{"compound": "CdMnVO4", "space_group": "Imma", "method": "r2SCAN+U", "volume [Å3/atom]": 12}
{"compound": "triclinic KSi3AsSe5", "space_group": "#1", "method": "r2SCAN", "volume [Å3/atom]": 27}
{"compound": "Mn3Si", "space_group": "I4/mmm", "method": "r2SCAN", "volume [Å3/atom]": 12, "experimental value": "Mn3Si (Fm-3m): volume = 11.71 Å³/atom (diffraction)"}
{"compound": "Hf3Ir2PdAl3", "space_group": "P-62m", "method": "r2SCAN", "volume [Å3/atom]": 17}
{"compound": "orthorhombic Rb2SnAs2", "space_group": "#72", "method": "HSEsol", "volume [Å3/atom]": 36, "experimental value": "volume = 36.15 Å³/atom (diffraction)"}
{"compound": "trigonal Bi2Ge2TeSe4", "space_group": "#164", "method": "HSE06+D3", "volume [Å3/atom]": 25}
{"compound": "cubic Cs2MnVF6", "space_group": "#225", "method": "r2SCAN", "volume [Å3/atom]": 16}
{"compound": "Sm2CrO6", "space_group": "C2/c", "method": "PBE", "volume [Å3/atom]": 13}
{"compound": "monoclinic NaPbScF6", "space_group": "#15", "method": "r2SCAN", "volume [Å3/atom]": 14}
{"compound": "monoclinic Hg2AsCl2", "space_group": "#12", "method": "r2SCAN+rVV10", "volume [Å3/atom]": 25, "experimental value": "volume = 25.18 Å³/atom (diffraction)"}
{"compound": "monoclinic SrSnP2Se6", "space_group": "#7", "method": "r2SCAN+rVV10", "volume [Å3/atom]": 26}
{"compound": "cubic SrZrO3", "method": "r2SCAN", "volume [Å3/atom]": 14, "experimental value": "SrZrO3 (Pnma): volume = 13.79 Å³/atom (diffraction)"}
{"compound": "tetragonal Na2BeB6", "space_group": "#123", "method": "PBE", "volume [Å3/atom]": 12}
{"compound": "tetragonal MgNiPtGa4", "space_group": "#123", "method": "r2SCAN", "volume [Å3/atom]": 15}
{"compound": "orthorhombic LaNi2Al3", "space_group": "#63", "method": "r2SCAN", "volume [Å3/atom]": 17, "experimental value": "volume = 17.06 Å³/atom (diffraction)"}
{"compound": "monoclinic CsBiS2", "space_group": "#14", "method": "r2SCAN", "volume [Å3/atom]": 38}